BLYP predicts that WC-type tantalum monocarbide has a frequency of the lowest Γ-point optical mode (negative values denote imaginary frequencies) of 436.5 cm^-1.
DFT (PBEsol) predicts that wurtzite CdSe [P63mc] (+3% uniaxial strain along [0001], other dimensions held) has a frequency of the lowest Γ-point optical mode (negative values denote imaginary frequencies) of 36.74 cm^-1.
r2SCAN meta-GGA gives GeSi11 [#25] a frequency of the lowest Γ-point optical mode (negative values denote imaginary frequencies) of 98.13 cm^-1.
Stillinger-Weber (force field) gives Cd4Hg4S7Se [#6] a frequency of the lowest Γ-point optical mode (negative values denote imaginary frequencies) of 45.04 cm^-1.
MACE-MPA-0 (machine-learned potential) gives RuIr [P4/mmm] (+2.25% biaxial strain in the (001) plane) a frequency of the lowest Γ-point optical mode (negative values denote imaginary frequencies) of 121.5 cm^-1.
vdW-DF gives WMoS2Se2 [#187] a frequency of the lowest Γ-point optical mode (negative values denote imaginary frequencies) of 24.13 cm^-1.
DFT (PBE) predicts that TaCdSe2 [#187] has a frequency of the lowest Γ-point optical mode (negative values denote imaginary frequencies) of 19.79 cm^-1.
GFN1-xTB (tight binding) gives Ge3Si [#12] (biaxially strained by -3% in the (001) plane) a frequency of the lowest Γ-point optical mode (negative values denote imaginary frequencies) of 44.59 cm^-1.
DFT (PBE) gives Hf3Si3N8 [#174] (using the Ge3Si3N8 cell parameters) a frequency of the lowest Γ-point optical mode (negative values denote imaginary frequencies) of -428.4 cm^-1.
SevenNet-l3i5 (machine-learned potential) gives rhombohedral antimony [#166] (external pressure of 1 GPa) a frequency of the lowest Γ-point optical mode (negative values denote imaginary frequencies) of 94.45 cm^-1.
DFT (PBEsol) predicts that scandia [#167] (-3% axial strain in the [1-100] direction) has a frequency of the lowest Γ-point optical mode (negative values denote imaginary frequencies) of 203.1 cm^-1.
DFT (PBE) predicts that tungsten(VI) oxide [#63] (-1% axial strain in the [100] direction) has a frequency of the lowest Γ-point optical mode (negative values denote imaginary frequencies) of 67.32 cm^-1.
DFT (PBE) predicts that InGaSb2 [#156] has a frequency of the lowest Γ-point optical mode (negative values denote imaginary frequencies) of 34.33 cm^-1.
SevenNet-l3i5 (machine-learned potential) gives BaSc2ZrO6 [#155] a frequency of the lowest Γ-point optical mode (negative values denote imaginary frequencies) of -231.0 cm^-1.
PET-OMat-S (machine-learned potential) predicts that bismuth niobate [#65] has a frequency of the lowest Γ-point optical mode (negative values denote imaginary frequencies) of -205.7 cm^-1.
PET-MAD-S 1.6 (machine-learned potential) predicts that AuGaS2 [#156] has a frequency of the lowest Γ-point optical mode (negative values denote imaginary frequencies) of -43.74 cm^-1.
MACE-MPA-0 (machine-learned potential) gives CsBiO2 [#15] a frequency of the lowest Γ-point optical mode (negative values denote imaginary frequencies) of 45.42 cm^-1.
PBE+D3(BJ) predicts that InGa3TeSe3 [#156] (sheared by +1.2% between the [1-100] and [11-20] axes) has a frequency of the lowest Γ-point optical mode (negative values denote imaginary frequencies) of 19.37 cm^-1.
DFT (PBE) predicts that ceria (CeO2) [Fm-3m] has a frequency of the lowest Γ-point optical mode (negative values denote imaginary frequencies) of 256.4 cm^-1 and an orientationally averaged electronic relative permittivity εr,∞ of 7.957. When CeO2 (Fm-3m) is measured, the electronic permittivity is 5.31 (single crystal, transmissivity and reflectivity).
vdW-DF gives RuNi2Pb [#225] a frequency of the lowest Γ-point optical mode (negative values denote imaginary frequencies) of 103.9 cm^-1.
MACE-MPA-0 (machine-learned potential) predicts that HfH2 [I4/mmm] (on the lattice of TiH2) (remark: doubtful: it relaxed to a cell whose proportions differ from the given one's by over 8%) has a frequency of the lowest Γ-point optical mode (negative values denote imaginary frequencies) of 1330 cm^-1.
PET-OMat-S (machine-learned potential) gives AgCuCl2 [#156] a frequency of the lowest Γ-point optical mode (negative values denote imaginary frequencies) of 21.82 cm^-1.
MACE-MPA-0 (machine-learned potential) predicts that InNa3S2 [Pmmm] has a frequency of the lowest Γ-point optical mode (negative values denote imaginary frequencies) of -44.13 cm^-1.
PET-OMat-S (machine-learned potential) gives In3Ga3P4Sb2 [P3m1] a frequency of the lowest Γ-point optical mode (negative values denote imaginary frequencies) of 25.89 cm^-1.
DFT (PBEsol) predicts that manganese metasilicate [#148] has a frequency of the lowest Γ-point optical mode (negative values denote imaginary frequencies) of 173.2 cm^-1.
DFT (PBEsol) predicts that wurtzite magnesium telluride (biaxially strained by -3% in the (0001) plane) has a frequency of the lowest Γ-point optical mode (negative values denote imaginary frequencies) of 32.16 cm^-1, an orientationally averaged electronic relative permittivity εr,∞ of 5.627, a directionally averaged long-wavelength refractive index of 2.372 and a birefringence (ne − no) of 0.032.
SCAN gives cubic zirconium dioxide (remark: doubtful) a frequency of the lowest Γ-point optical mode (negative values denote imaginary frequencies) of 231.7 cm^-1.
SevenNet-l3i5 (machine-learned potential) gives Sr2PtSO6 [#12] a frequency of the lowest Γ-point optical mode (negative values denote imaginary frequencies) of 98.33 cm^-1.
DFT (PBE) gives LuSi2NbO8 [#119] a frequency of the lowest Γ-point optical mode (negative values denote imaginary frequencies) of 115.6 cm^-1.
DFT (PBE) gives a 2D sheet of molybdenum ditelluride (-1% in-plane biaxial strain) a frequency of the lowest Γ-point optical mode (negative values denote imaginary frequencies) of 114.0 cm^-1.
SevenNet-0 (machine-learned potential) predicts that Al2PBr [#123] has a frequency of the lowest Γ-point optical mode (negative values denote imaginary frequencies) of -267.0 cm^-1.
MACE-MPA-0 (machine-learned potential) predicts that SnPTe3 [#14] has a frequency of the lowest Γ-point optical mode (negative values denote imaginary frequencies) of 23.53 cm^-1.